| Formula | Space group | System | Method | Remark | Result | experiment |
|---|---|---|---|---|---|---|
| HfO2 | P42/mnm | on the lattice of VO2 | HSE06 | - | computed E<sub>g</sub> 5.7 eV | unstrained HfO2 (amorphous): band gap = 5.7 eV (electron energy loss spectroscopy) |
| trigonal SnReSe<sub>4</sub> | No. 156 | pressure: 4 GPa | rev-vdW-DF2 | - | D(E) averaged from about 0.2 eV below to about 0.2 eV above E<sub>F</sub> 0.504 states/eV per atom; near-E<sub>F</sub> spin polarization 57.38 %; maximum local spin moment 0.840 μ_B | - |
| tetragonal InGaAl2N4 | P-42m | - | GW (G0W0 from PBE) | - | computed E<sub>g</sub> 2.7 eV | - |
| trigonal ordered Ga<sub>0.5</sub>Al<sub>0.5</sub>P | No. 156 | - | PBE | - | CBM effective mass 0.35 m_e | - |
| orthorhombic Ca<sub>2</sub>SrTi<sub>3</sub>O<sub>9</sub> | No. 38 | - | mBJ | - | CBM effective mass 0.90 m_e | - |
| monoclinic In<sub>2</sub>GaAlO<sub>6</sub> | No. 8 | - | PBE0@PBE | - | computed E<sub>g</sub> 4.1 eV | - |
| Zr3Si3N8 | P-6 | - | MACE-MPA-0+D3(BJ) (machine-learned potential) | - | Hill shear modulus 16.06 GPa; Young's modulus (Voigt–Reuss–Hill average) 46.02 GPa; stiffness matrix element C11 128.5 GPa; stiffness matrix element C12 115.2 GPa; stiffness matrix element C13 78.55 GPa; stiffness matrix element C33 239.9 GPa | - |
| trigonal GeV<sub>2</sub>C<sub>2</sub>Sn | No. 156 | - | PBEsol | - | D(E) averaged from about 0.2 eV below to about 0.2 eV above E<sub>F</sub> 0.887 states/eV per atom | - |
| orthorhombic W<sub>2</sub>MoVS<sub>8</sub> | No. 25 | - | PBE+rVV10L | - | D(E) averaged from about 0.4 eV below to about 0.4 eV above E<sub>F</sub> 0.237 states/eV per atom | - |
| ordered As<sub>2</sub>Se<sub>1.5</sub>S<sub>1.5</sub> | - | free-standing 2D crystal | PBE | doubtful | EA 3.7 eV | - |
| tetragonal MgAuBi | No. 129 | - | r²SCAN+D4+SOC | - | D(E) averaged from about 0.2 eV below to about 0.2 eV above E<sub>F</sub> 0.199 states/eV per atom | - |
| NbTaN2 | P-6m2 | - | PBE | - | cell volume per atom 11 Å^3/atom | - |
| orthorhombic SnGeSi<sub>2</sub>O<sub>8</sub> | No. 35 | ε<sub>biax</sub> = +0.8% in the (100) plane | PBEsol | - | m<sub>h</sub>* (harmonic average over directions) 1.369 m_e; energy difference ΔE with respect to the unstrained lattice 2.214 meV atom⁻¹; average in-plane normal stress (+ tensile, − compressive) 4.943 GPa | - |
| monoclinic VTi<sub>3</sub>Si<sub>2</sub>Ge<sub>2</sub> | No. 6 | ε<sub>biax</sub> = -2.4% in the (010) plane | r2SCAN | - | lattice parameter a 4.865 angstrom; b lattice parameter 3.731 angstrom; length of lattice vector c 6.390 angstrom; density 5.669 g/cm³; nearest-neighbor distance averaged over all atoms 2.468 angstrom; d<sub>min</sub>(Ge–first shell) 2.480 angstrom | - |
| cubic CsSnCl3 | Pm-3m | - | RPBE | - | K<sub>0</sub> 19 GPa | - |
| Co4NiSi10 | C2/m | - | PBE | - | d<sub>min</sub>(Ni–first shell) 2.339 angstrom; maximum first-shell Ni–neighbour separation r<sub>max</sub> 2.359 angstrom | - |
| monoclinic ordered MoSe<sub>1.25</sub>S<sub>0.75</sub> | No. 8 | - | HSE06@PBE | - | computed smallest direct gap 1.865 eV | - |
| hexagonal YScO<sub>3</sub> | No. 194 | - | PBE | - | formation energy -3.5 eV/atom | - |
| orthorhombic ordered Zr<sub>0.5</sub>Ti<sub>0.5</sub>O<sub>2</sub> | No. 47 | +2% [001] uniaxial strain | GLLB-SC | doubtful | CBM effective mass 1.47 m_e | - |
| monoclinic HfNb<sub>2</sub>MoN<sub>4</sub> | No. 10 | - | PET-OMat-S (machine-learned potential) | without LO-TO splitting | maximum zone-center phonon frequency (no LO-TO splitting) 559 1/cm | - |
| tetragonal LaIrGe<sub>3</sub> | No. 107 | - | PBEsol | - | cell volume per atom 20 Å^3/atom | - |
| trigonal Rb<sub>2</sub>LiRhBr<sub>6</sub> | No. 164 | - | PBE | - | CBM effective mass 1.03 m_e | - |
| YFe2 | P63/mmc | +0.75% biaxial strain in the (0001) plane | PBEsol | - | lattice parameter a 5.098 angstrom; length of lattice vector c 8.166 angstrom; density 7.249 g/cm³; nearest-neighbor distance averaged over all atoms 2.652 angstrom; d<sub>min</sub>(Y–first shell) 2.947 angstrom; maximum first-shell Y–neighbour separation r<sub>max</sub> 3.109 angstrom | - |
| rhombohedral Cs<sub>2</sub>LiInCl<sub>6</sub> | No. 166 | ε<sub>biax</sub> = +1.6% in the (0001) plane | PET-OMAD-S+D3(BJ) (machine-learned potential) | - | cell volume per atom 26 Å^3/atom | unstrained Cs2LiInCl6 (R-3m): volume = 28.02 Å³/atom (diffraction) |